Simulation summary

Compound & Symmetry & Case & Method & Remark & n & Birefringence δ & experimental value \\
\hline
Ag$_6$Mo$_{10}$O$_{33}$ & P$\bar{1}$ & - & r2SCAN0 & of the electrons alone, at long wavelengths & 2.02 & 0.125 & - \\
MgNb2O6 & Pbcn & - & r2SCAN0 & of the electrons alone, at long wavelengths & 2.03 & 0.158 & - \\
Li$_2$GeO$_3$ & Cmc2$_1$ & geometry: r2SCAN & DFT (PBEsol) & on the structure from r²SCAN, of the electrons alone, at long wavelengths & 1.75 & 0.0445 & refractive index = 1.7 (at 589 nm) \\
cubic ZnS & - & - & HSE06 hybrid DFT & of the electrons alone, at long wavelengths & 2.27 & 0.000 & refractive index = 2.37 (at 589 nm); ZnS (wurtzite, P63mc): size of the birefringence = 0.02 \\
Cr2O3 & R-3c & on the r2SCAN+U structure & HSE06 hybrid DFT & on the structure from r²SCAN+U, of the electrons alone, at long wavelengths & 2.29 & 0.0420 & refractive index = 2.55 (hexagonal) \\
Be2(BO3)(OH) & Pbca & - & BLYP & of the electrons alone, at long wavelengths & 1.60 & 0.0805 & refractive index = 1.591 (hambergite, at 589 nm, single tabulated index), size of the birefringence = 0.072 (hambergite, single crystal, at 589 nm, natural mineral) \\
scheelite-type KIO$_4$ & - & - & BLYP & of the electrons alone, at long wavelengths & 1.61 & 0.0306 & refractive index = 1.6205 (tetragonal, at 589 nm) \\
perovskite YFeO$_3$ & - & structure relaxed with r2SCAN+D4 & HSE06 hybrid DFT & on the structure from r²SCAN+D4, of the electrons alone, at long wavelengths & 2.23 & 0.0499 & size of the birefringence = 0.034 (single crystal, n_a - n_b, light along c, wavelengths 1100-1800 nm; later compensator data somewhat smaller, polarization rotation spectrum) \\
rock-salt BaSe & - & - & r2SCAN meta-GGA & of the electrons alone, at long wavelengths & 2.18 & 0.000 & refractive index = 2.23 (at 675 nm) \\
Cs$_2$W$_3$O$_9$(TeO$_3$) & P6$_3$ & - & DFT-LDA & of the electrons alone, at long wavelengths & 2.19 & 0.137 & - \\
Li$_2$MoO$_4$ & R$\bar{3}$ & - & PBE+U & of the electrons alone, at long wavelengths & 1.68 & 0.00628 & - \\
chalcopyrite CdSnP$_2$ & - & - & r2SCAN0 & of the electrons alone, at long wavelengths & 2.99 & 0.0307 & refractive index = 3.1 (chalcopyrite, at 1600 nm) \\